Computed values

| Compound | Symmetry | Case | Theory | Remark | Result | experiment |
|---|---|---|---|---|---|---|
| ordered W0.5Mo0.5Se2 | P-6m2, no. 187 | (0001)-plane biaxial strain: +1.2% | GFN1-xTB (tight binding) | - | strain energy per atom 3.020 meV atom⁻¹; mean in-plane stress σ∥ (positive = tensile) 2.031 GPa | - |
| ordered Sn0.1Si0.4Ge0.5 | I-4m2, no. 119 | uniaxially strained by -1% along [110] | DFT (PBEsol) | - | average strain perpendicular to the loading direction 0.289 % | - |
| B2 ZnTi | Pm-3m | - | DFT (PBEsol) | - | calculated band gap Eg 0.00 eV | - |
| InAlSe3 | P63/mmc, no. 194 | - | DFT (PBE) | - | mass density 5.020 g/cm^3; ⟨dNN⟩ 2.587 Å; lattice parameter a 4.217 Å; unit-cell edge length c 16.26 Å; average first-shell bond length around the Se site 2.686 Å | - |
| CuMgO2 | P4/mmm, no. 123 | - | DFT (PBE) | - | mass density 5.207 g/cm^3; ⟨dNN⟩ 2.111 Å; lattice parameter a 3.009 Å; unit-cell edge length c 4.221 Å; mean distance between the magnesium site and the 4 closest atoms 2.119 Å | - |
| rock-salt NaBr | Fm-3m | at 2 GPa | HSE06 hybrid DFT | - | calculated smallest direct gap 5.546 eV | NaBr (Fm-3m) at ambient pressure: band gap = 7.1 eV |
| L12 LuAl3 | - | - | rev-vdW-DF2 | doubtful | mean magnitude of the group velocity on the Fermi surface 7.262 10⁵ m/s | - |
| Ni4SnO8 | R-3m, no. 166 | - | PBE+U | - | mean atomic volume 11.3 Å³/atom | - |
| spinel CdRh2O4 | - | - | LAK | - | calculated band gap Eg 1.46 eV | - |
| Hg2HfSe4 | I-4, no. 82 | - | HSEsol | - | calculated band gap Eg 1.82 eV | - |
| Zr2TiN3 | P21/m | +1% biaxial strain in the (010) plane | r2SCAN meta-GGA | - | density of electronic states g(E) within roughly 0.4 eV on either side of the Fermi level 0.360 states/eV per atom | - |
| HfZr2SiO8 | Amm2 | - | MACE-MPA-0 (machine-learned potential) | without LO-TO splitting | highest optical phonon frequency at Γ 824 cm⁻¹ | - |